{"compound": "AlB₃N₄", "space_group": "Amm2", "method": "optB86b-vdW", "electron band mass [m0]": 0.91}
{"compound": "zinc blende SiGe", "system": "-2.25% (001) biaxial strain, out-of-plane dimension fixed", "method": "Tersoff (force field)", "remark": "without LO-TO splitting", "highest phonon wavenumber at q = 0 (without LO–TO splitting) [cm^-1]": 476, "experiment": "Si0.5Ge0.5 (diamond-type random alloy, Fd-3m): highest zone-centre phonon 490 cm⁻¹ (film, 300 K, Raman scattering)"}
{"compound": "zirconium monosilicide (ZrSi)", "space_group": "Cmmm", "method": "GGA-PBEsol", "lowest optical-branch frequency at the BZ center (negative for an imaginary mode) [cm^-1]": 111.0}
{"compound": "Ni₅Ge₂Si₃", "space_group": "P4/mmm", "method": "r2SCAN meta-GGA", "calculated electronic band gap [eV]": 0.0}
{"compound": "Cd₇HgS₈", "space_group": "Cm", "system": "-1% biaxial strain parallel to (010)", "method": "CHGNet 0.3.0+D3(BJ) (machine-learned potential)", "volume [Å3/atom]": 25}
{"compound": "Ag3AsS3", "space_group": "R3c", "system": "+3% uniaxial strain along [0001], other dimensions held", "method": "DFT-LDA", "harmonic mean of the directional hole effective masses [m0]": 0.516}
{"compound": "RbKMg₂F₆", "space_group": "Fm-3m", "method": "vdW-DF2", "Voigt–Reuss–Hill shear modulus [GPa]": 44.38, "Young's modulus (Voigt–Reuss–Hill average) [GPa]": 109.5, "c11 [GPa]": 119.9, "c12 [GPa]": 43.09, "c44 [GPa]": 48.89}
{"compound": "RuNi", "space_group": "R-3m", "system": "+3% biaxial strain in the (0001) plane, other dimensions held", "method": "LAK", "density of states within about 0.2 eV of the Fermi energy [states/eV per atom]": 1.266, "mean Fermi velocity ⟨v_F⟩ [10⁵ m/s]": 3.967, "strain-induced change in total energy [meV/atom]": 39.34, "average in-plane stress (tensile positive) [GPa]": 14.70}
{"compound": "RuCuAl", "space_group": "Fmmm", "system": "+2.4% uniaxial deformation along [001]", "method": "GGA-PBEsol", "maximum distance from Ru to its first-shell neighbors [angstrom]": 2.901, "mean ε_trans [%]": -0.741}
{"compound": "InSe", "system": "sheet", "method": "GGA-PBE", "average two-dimensional elastic modulus E_2D [N/m]": 47.15}
{"compound": "CaCdPb", "space_group": "P-62m", "method": "DFT-LDA", "density of states within about 0.2 eV of the Fermi energy [states/eV per atom]": 0.190}
{"compound": "51R-carborundum", "system": "-0.8% biaxial strain parallel to (0001)", "method": "PET-OMat-S (machine-learned potential)", "volume [Å3/atom]": 10, "experiment": "unstrained SiC (51-layer polytype, R3m): volume 10.34 Å³/atom (diffraction)"}
{"compound": "Na3VO4", "space_group": "I-42m", "system": "+1.6% biaxial strain in the (001) plane", "method": "GGA-PBEsol", "a [angstrom]": 5.079, "c [angstrom]": 9.300, "density [g/cm3]": 2.546, "avg. NN distance r_NN [angstrom]": 1.944, "minimum distance from V to its nearest neighbors [angstrom]": 1.723, "maximum distance from V to its first-shell neighbors [angstrom]": 1.723, "experiment": "unstrained Na3VO4 (cubic): density 2.722 g/cm³"}
{"compound": "Fe₃CoPt₈", "space_group": "P2/m", "method": "EAM (force field)", "remark": "not the ground state", "B_0 [GPa]": 258}
{"compound": "rock salt lithium chloride", "space_group": "Fm-3m", "method": "GW (G0W0 from PBE)", "calculated minimum vertical band gap [eV]": 9.067, "experiment": "band gap 9.33 eV"}
{"compound": "Y₄Bi₃Sb", "space_group": "Pm-3m", "system": "+4.5% shear deformation between [110] and [001]", "method": "optB88-vdW", "shear stress τ [GPa]": 0.912}